DFT results

| Crystal | Space group | Case | Theory | Remark | Result | experiment |
|---|---|---|---|---|---|---|
| FeNiPt6 | P4/mmm, No. 123 | +1.5% biaxial strain in the (001) plane | MACE-MPA-0 (machine-learned potential) | - | volume 15.0 Å³/atom | - |
| Al3As2Ga3Sb4 | P3m1, No. 156 | - | PBEsol | without LO-TO splitting | highest zone-center phonon frequency 351 cm-1 | - |
| AgGaLa2 | Fm-3m, No. 225 | - | HSE06 | - | bulk modulus 52 GPa | - |
| 4H-SiC | P63mc | started as P63mc (form 1) | PBEsol | - | volume 10.4 Å³/atom | SiC (R3m): volume 10.33 Å³/atom (diffraction) |
| bcc copper | - | - | LDA | - | volume 11.0 Å³/atom | Cu (Fm-3m): volume 11.49 Å³/atom (180 K, diffraction) |
| Ir2B3 | P63/mmc | - | r2SCAN | - | volume 10.2 Å³/atom | - |
| K2NiF4-type calcium orthogermanate | - | - | WC | - | mean electron effective mass 0.42 m_e | - |
| Ba2Fe2O5 | P4/mmm | - | PET-OMat-S (machine-learned potential) | not the ground state | lowest optical phonon at the zone centre (negative if imaginary) 89.06 cm⁻¹ | - |
| orthorhombic tridymite (SiO2) | C2221 | -2% uniaxial strain along [100] | Tersoff (force field) | - | volume 15.5 Å³/atom | unstrained SiO2 (C2221): volume 15.08 Å³/atom (diffraction) |
| Ag2BaGa | R-3m, No. 166 | - | optB86b-vdW | - | density of states within about 0.2 eV of the Fermi level 0.603 states/eV per atom; mean Fermi velocity 5.285 10⁵ m/s | - |
| PtAuPb2 | P-3m1 | - | LDA | - | elastic constant C13 76.23 GPa; elastic constant C33 199.1 GPa; elastic constant C44 29.82 GPa; Poisson's ratio (Hill average) 0.385; longitudinal speed of sound in a polycrystal 2.981 km/s; transverse speed of sound in a polycrystal 1.289 km/s | - |
| Re7V2 | P-3m1, No. 164 | - | PBEsol | - | density of states within about 0.2 eV of the Fermi level 0.815 states/eV per atom | - |
| neptunium tribromide | P63/m, No. 176 | +1.6% biaxial strain in the (0001) plane | r2SCAN-L | - | volume 30.7 Å³/atom | unstrained NpBr3 (P63/m): volume 29.73 Å³/atom (diffraction) |
| C6H4N2O4 | P21/c, No. 14 | - | HSE06+D3 | - | volume 10.4 Å³/atom | volume 10.37 Å³/atom (90 K, diffraction) |
| Co5Mo2Rh | Amm2, No. 38 | +3% biaxial strain in the (010) plane | HSE03 | - | computed band gap 0.00 eV | - |
| lead zirconate | R-3c, No. 167 | +4.5% shear strain between [1-100] and [0001] | TASK | doubtful | hole mass (harmonic mean over directions) 0.866 m_e | - |